Formula & Symmetry & Theory & Calculated widest gap near the Fermi level [eV] & Calculated gap between filled and empty levels [eV] & Largest spin moment on one atom [μB] & experiment \\
\hline
Li$_2$NiW$_2$O$_8$ & P$\bar{1}$ & hybrid DFT (HSE06) & 3.954 & 3.954 & 1.744 & ordered moment 1.8 μB (for Ni, at 1.5 K, by neutron diffraction, on a powder) \\